Benchmark for K2Ca(SO4)2·H2O (P21/m)

Volume. Experiment gives 13.24 Å³/atom (diffraction) and 13.08 Å³/atom (diffraction). Calculations give 13.1 Å³/atom with r²SCAN, 13.09 Å³/atom with the RPA on the volume (on r2SCAN's orbitals) and 12.78 Å³/atom with r2SCAN+rVV10.

Formation energy. Measurements give -3172 kJ/mol for K2Ca(SO4)2(H2O), or -2.055 eV/atom (formation enthalpy, syngenite, 298 K). Calculations give -2.039 eV/atom with r2SCAN+rVV10 and -1.993 eV/atom with r²SCAN.

Density. Measurements give 2.6 g/cm³ (syngenite) and 2.57 g/cm³ (syngenite, 298 K). Calculations give 2.6 g/cm³ with r²SCAN and 2.67 g/cm³ with r2SCAN+rVV10.